Q: What does PET-OMAD-S (machine-learned potential) give for alpha-alane (aluminum trihydride) (at 6 GPa)?
A: The bulk modulus B is 62 GPa.
In experiments on AlH3 (R-3c) at ambient pressure, the bulk modulus is 40 GPa.

Q: What does PBEsol give for TaW2Mo (No. 47)?
A: The bulk modulus B is 286 GPa.

Task: estimate the PBE result for rock-salt sodium bromide.
Answer: bulk modulus B 19 GPa
Measurements on NaBr (Fm-3m) find a bulk modulus of 20.3 GPa (isothermal, static compression).

Q: What does PET-OMAD-S (machine-learned potential) give for TiNi2Sn (Fm-3m)?
A: The bulk modulus B is 160 GPa.

Q: What does PET-OMAD-S (machine-learned potential) give for SrZn5 (No. 191)?
A: The bulk modulus B is 63 GPa.

Q: What does PET-OMAD-S (machine-learned potential) give for BeCdSeTe (No. 25)?
A: The bulk modulus B is 55 GPa.

Task: estimate the PET-OMAD-S (machine-learned potential) result for NbWMo2 (No. 225).
Answer: bulk modulus B 244 GPa

Task: estimate the PBEsol result for TlBiS2 (thallium bismuth disulfide) (No. 166) (at 6 GPa).
Answer: bulk modulus B 73 GPa
Experimentally, TlBiS2 (R-3m) at ambient pressure has a bulk modulus of 37.6 GPa.

Q: What does PBEsol give for rhombohedral tetraaluminium tricarbide?
A: The bulk modulus B is 166 GPa.
Experiment gives it a bulk modulus of 233 GPa.

Q: What does PBEsol give for LiPtAl2 (Fm-3m)?
A: The bulk modulus B is 134 GPa.

Task: estimate the PBEsol result for InBN2 (No. 115) (+1% biaxial strain in the (110) plane).
Answer: bulk modulus B 211 GPa

Q: What does PBEsol give for TaMoC2 (No. 187)?
A: The bulk modulus B is 340 GPa.

Task: estimate the PBEsol result for tetragonal LaC2 (I4/mmm).
Answer: bulk modulus B 102 GPa
Experimentally, it has a bulk modulus of 76.3 GPa (tetragonal CaC2-type, 300 K, synchrotron powder XRD in diamond anvil cell).

Q: What does PBEsol give for L12 LaTl3 (No. 221)?
A: The bulk modulus B is 54 GPa.

Q: What does PET-OMAD-S (machine-learned potential) give for zinc-blende ZnTe (at 2 GPa)?
A: The bulk modulus B is 58 GPa.
As measured, ZnTe (zincblende, F-43m) at ambient pressure has a bulk modulus of 51 GPa.

Task: estimate the PET-OMAD-S (machine-learned potential) result for cubic zinc monosulfide (at 7.5 GPa).
Answer: bulk modulus B 109 GPa
When ZnS (zincblende, F-43m) at ambient pressure is measured, the bulk modulus is 77.6 GPa.